Simulation summary

## Pt8Co (#139), +1.5% biaxial strain parallel to (001), zero out-of-plane strain
r²SCAN+rVV10 results
density of states within about 0.2 eV of the Fermi level: 1.053 states/eV per atom
spin polarisation near the Fermi level: -17.14 %
largest spin moment on one atom: 2.362 μB
energy relative to the unstrained cell: 11.48 meV/atom
mean in-plane stress, positive in tension: 7.936 GPa

## CuSeO3 (P-1)
HSE06+D3(BJ) results
remark: not the ground state
calculated band gap: 2.84 eV
observed: CuSeO3 (phase not stated): band gap 3.9 eV

## V2O (#164)
PBEsol+DMFT results
largest lasting moment of a d shell in the paramagnet: 0.316 μB
largest instantaneous moment of a d shell: 1.867 μB
mass enhancement of the quasiparticles: 1.488

## In2Cu (#140), fixed AuIn2 cell
r2SCAN meta-GGA results
mean distance to the nearest neighbour: 2.899 Å
mean distance from the Cu site to its 10 nearest neighbours: 2.900 Å

## Li3PTe4 (P-43m)
DD-r²SCANH results
calculated band gap: 2.68 eV

## HfNb5 (#12), fixed Nb5V cell
HSE06 hybrid DFT results
calculated band gap: 0.00 eV

## AuKSe2O8 (#2)
r2SCAN meta-GGA results
remark: doubtful
hole mass (harmonic mean over directions): 4.403 m_e

## Sc4BSe3 (#65)
MACE-MPA-0 (machine-learned potential) results
shear modulus (Hill average): 58.32 GPa
Young's modulus (Hill average): 143.2 GPa
Poisson's ratio (Hill average): 0.228
longitudinal speed of sound in a polycrystal: 5.954 km/s
transverse speed of sound in a polycrystal: 3.536 km/s
elastic Debye temperature: 436.7 K

## AuBa2Sb (#225), +3% biaxial strain parallel to (001)
TM results
energy relative to the unstrained cell: 13.73 meV/atom
mean in-plane stress, positive in tension: 2.153 GPa

## TiZrSnSe6 (R3)
vdW-DF3-opt2 results
formation energy: -0.89 eV/atom

## Mg2PN3 (Cmc21), +1% biaxial strain in the (100) plane
r2SCAN meta-GGA results
volume: 10.9 Å³/atom
observed: unstrained Mg2PN3 (Cmc21): volume 10.87 Å³/atom (diffraction)

## Au2ScHgSi2 (#187), +1.5% biaxial strain parallel to (0001)
HSE06 hybrid DFT results
remark: doubtful
energy relative to the unstrained cell: 5.139 meV/atom